First-principles data

Formula & Symmetry & Case & experiment & Functional & Remark & Result \\
\hline
magnesium zinc oxide Mg$_2$ZnO$_3$ & #164 & biaxially strained by +1.2% in the (0001) plane & - & GW (G0W0 from PBE) & - & computed minimum direct band gap 5.498 eV \\
γ-Fe & - & - & Fe (fcc, Fm-3m): saturation moment per atom = 2.5 μB (film, metastable fcc, epitaxial, high-spin, lattice constant 3.65 A) & DFT-PBE & not the ground state & magnetic moment per atom 1.05 μB per atom \\
SnSiC$_2$ & #115 & - & - & DFT-PBEsol & - & E$_f$ 0.34 eV per atom \\
BaPbTiSnO6 & F-43m & +1.2% uniaxial strain along [001] & - & DFT (LDA) & - & strain energy 1.314 meV atom⁻¹; uniaxial normal stress (compression negative) 2.945 GPa \\
strontium silver lead oxide SrAg$_4$PbO$_4$ & #5 & biaxially strained by +1.5% in the (010) plane & - & DFT (LDA) & - & computed minimum direct band gap 1.922 eV \\
TiAg intermetallic & #129 & - & a = 2.903 Å & DFT-PBEsol & - & crystallographic density D$_x$ 7.877 g/cm³; average nearest-neighbour interatomic distance 2.751 angstrom; a-axis lattice constant 3.230 angstrom; lattice constant c 6.292 angstrom; average of the 9 shortest interatomic distances from the Ag site 2.816 angstrom \\
hafnium titanium vanadium nitride HfTiVN$_3$ & #156 & - & - & DFT-PBE & doubtful & volume per atom 10.1 Å^3/atom \\
MnBiSbTe4 & - & sheet & - & DFT-PBEsol & - & computed bandgap 0.35 eV \\